Computed values

formula; symmetry; case; method; result; lab value
NaCoF3; R-3c, no. 167; -; r2SCAN+U; net magnetic moment 0.00 μB/atom; -
TmPt2Cd; Fm-3m, no. 225; -; PBE; formation energy -0.86 eV/atom; -
EuRu2Sb2; I4/mmm, no. 139; -; r2SCAN; "density 9.00 g/cm³; energy above competing phases 45 meV/atom; cohesive energy 4.49 eV/atom; states at Fermi level 0.47 per eV per atom"; -
ZnCr2Se4; Fd-3m, no. 227; u: 4.6, double counting: following, kelvin: 600; PBEsol+DMFT at 600 K with U = 4.6 eV; magnetic ions' share of the states at the poorer edge of the gap by DMFT, taken as 0 if there is no gap or a wide band sets it 37 %; -
Rb2U2O7; P21/m, no. 11; -; r2SCAN+rVV10; net magnetic moment 0.00 μB/atom; -
Mn2TeSe; R-3m, no. 166; -; r2SCAN; calculated band gap 0.89 eV; Mn2TeSe (alloy, P63mc): band gap = 2.7 eV (film, UV-visible optical transmission)
PbCu2O3; C2/c; -; r2SCAN; formation energy -0.89 eV/atom; -
TiOF; C2/m, no. 12; -; r2SCAN; formation energy -3.33 eV/atom; -
CaTiO3; Fd-3m, no. 227; -; r2SCAN; net magnetic moment 0.00 μB/atom; -
ScTiCo2; Fm-3m, no. 225; (111)-oriented surface; r2SCAN; surface energy 2.25 J/m2; -
Sc7As9; Fm-3m; -; r2SCAN; "density 4.98 g/cm³; cohesive energy 4.68 eV/atom; states at Fermi level 0.059 per eV per atom"; -
ThGa2; P6/mmm, no. 191; -; r2SCAN; volume 22.2 Å³/atom; volume = 22.17 Å³/atom (diffraction)
HfTi3; Pm-3m, no. 221; -; PBE; formation energy 0.09 eV/atom; -
LiIrSe2; P-3m1; -; HSE06; calculated band gap 1.67 eV; -
Ta3Fe2Si3C; P63/mcm, no. 193; -; PBE; formation energy -0.49 eV/atom; -
Hg3In2Te4; C2/c, no. 15; -; HSE06; calculated least direct gap 1.01 eV; -
FeNi3Al2Si2; P21, no. 4; -; r2SCAN; net magnetic moment 0.00 μB/atom; -
RbSb; P212121, no. 19; -; r2SCAN+rVV10; volume 41.9 Å³/atom; volume = 42.17 Å³/atom (diffraction)
PdSnTe; Pca21, no. 29; -; r2SCAN+rVV10; formation energy -0.45 eV/atom; -
LiNiCuGa; F-43m, no. 216; -; r2SCAN; "density 7.05 g/cm³; energy above competing phases 24 meV/atom; cohesive energy 3.47 eV/atom; states at Fermi level 0.40 per eV per atom"; -
orthorhombic perovskite LaTiO2N; Imma, no. 74; -; HSE06; formation energy -2.78 eV/atom; -
LiV(OH)6; R3; -; r2SCAN+U+rVV10; "density 2.56 g/cm³; energy above competing phases 100 meV/atom"; -
Fe2O3; C2/m, no. 12; -; r2SCAN+U; "largest atomic moment 3.91 μB; magnetisation 0.00 T; lead of parallel spins over the best other order -255 meV per magnetic atom"; "Fe2O3 (hematite, R-3c): ordered moment = 4.9 μB (for Fe, bulk); Fe2O3 (γ): saturation magnetisation = 0.503 T"
Ag4Ta3SbO12; R-3, no. 148; -; r2SCAN; net magnetic moment 0.00 μB/atom; -